First-principles data

In experiments on YC2 (I4/mmm), the band gap is 0 eV (a metal, no gap). According to DFT (PBE), YC₂ in P6/mmm has a calculated band gap of 0.00 eV.
At the PBE0 level, InAlAsSb in R3m shows a calculated band gap of 1.30 eV.
As measured, unstrained BN (hexagonal, P63/mmc) has a band gap of 6.4 eV (approximate). According to DFT-LDA, hexagonal BN (-1% uniaxial strain parallel to [11̄00]) (remark: doubtful: the cell may not be fully relaxed) has a calculated band gap of 3.39 eV.
According to DFT (PBEsol), cubic antiperovskite Li₃OCl (ε_biax = +0.75% in the (111) plane) has a calculated band gap of 4.72 eV.
According to AM05, Hf₆C₅ in C2/m has a calculated band gap of 0.00 eV.
At the PBE0 level, RbSnBr3 in Pm-3m (-0.5% biaxial strain in the (111) plane) shows a calculated band gap of 2.11 eV.
In the lab, Al0.25Ga0.75N (alloy) shows an optical gap of 4.2 eV (film, nanostructure, 10 K, approximate absorption edge, waveguide layer in GaN quantum dot heterostructure, photoluminescence excitation). According to HSE06@PBE, Ga3AlN4 in Cm (+2% biaxial strain in the (001) plane) has a calculated band gap of 3.14 eV.
At the DFT-LDA level, NaSn3 in Pm-3m (-2.4% uniaxial strain along [001]) shows a calculated band gap of 0.00 eV.
According to r2SCAN meta-GGA, CdFe₄P₄S in I4/mmm has a calculated band gap of 0.00 eV.
At the rSCAN level, PbZnTe₂ in R3̄m shows a calculated band gap of 0.00 eV.
At the HSE06@PBE level, SrGa₂Se₄ in Cccm (ε_biax = +1.2% in the (010) plane) shows a calculated band gap of 2.71 eV.
At the r2SCAN meta-GGA level, GeSi5N8 in Pm shows a calculated band gap of 4.63 eV.
At the PW91 level, fluorite-type NiSi₂ shows a calculated band gap of 0.00 eV.
According to BLYP, AgLiNb2O6 in R3 has a calculated band gap of 2.22 eV.
At the HSE06@PBE level, Zn₂SnGeO₆ in R3 (ε_biax = -0.8% in the (101̄0) plane) shows a calculated band gap of 3.34 eV.
According to DFT-LDA, Nb4AsP3 in Cm (+1% biaxial strain in the (001) plane) has a calculated band gap of 0.00 eV.
At the HSE06@PBE level, MgCd₂ZnS₄ in P3m1 ((0001)-plane biaxial strain: +1.5%, cell clamped out of plane) shows a calculated band gap of 2.57 eV.
At the AM05 level, Mo3AlC2 in P63/mmc (+2.4% biaxial strain in the (0001) plane) shows a calculated band gap of 0.00 eV.
According to HSE06@PBE, Ge₂CO₂ in I4̄m2 has a calculated band gap of 2.75 eV.
According to HSE06+D3(BJ), a 2D sheet of GaSe (at the lattice parameters of GaTe) has a calculated band gap of 1.02 eV.
At the PBE0@PBE level, a 2D sheet of Bi₄OSe₅ shows a calculated band gap of 2.12 eV.
According to HSE06 hybrid DFT, ScGe₂SbTe₅ in P3m1 (-0.8% uniaxial strain parallel to [11̄00]) has a calculated band gap of 0.63 eV.
According to rSCAN, In₄TeSeS₂ in P3m1 has a calculated band gap of 0.40 eV.
According to HSE06@PBE, AlBN₂ in P3m1 (ε_biax = -1% in the (0001) plane) has a calculated band gap of 5.40 eV.
At the HSEsol level, HfTiSi₂O₈ in I4̄m2 ((001)-plane biaxial strain: +2.4%, cell clamped out of plane) shows a calculated band gap of 3.80 eV.
As measured, Ta2O5 (phase not stated) has a band gap of 4.0 eV (approximate). At the r2SCAN meta-GGA level, Ta₂O₅ in Cmmm shows a calculated band gap of 2.62 eV.
At the DFT (PBEsol) level, CaAl2Ge2 in P-3m1 shows a calculated band gap of 0.00 eV.
In the lab, La2Ti2O7 (monoclinic perovskite, P21) shows a band gap of 3.8 eV. According to DFT (PBEsol), La₂Ti₂O₇ pyrochlore has a calculated band gap of 2.87 eV.
At the revPBE level, Fe₂CoNi in Fm3̄m (at 6 GPa) shows a calculated band gap of 0.00 eV.
As measured, InAs (wurtzite, P63mc) has a band gap of 0.44 eV (nanostructure, 300 K, polarized photocurrent spectroscopy). According to PBE+D3(BJ), wurtzite InAs in P6₃mc has a calculated band gap of 0.00 eV.
At the DFT-LDA level, Ge₂Bi₂Te₅ in Cm (ε_biax = +1% in the (010) plane) (remark: doubtful: the k-points may have missed a band edge, or a crossing of bands) shows a calculated band gap of 0.19 eV.
At the HSE06@PBE level, SnSi5 in I-4m2 shows a calculated band gap of 0.82 eV.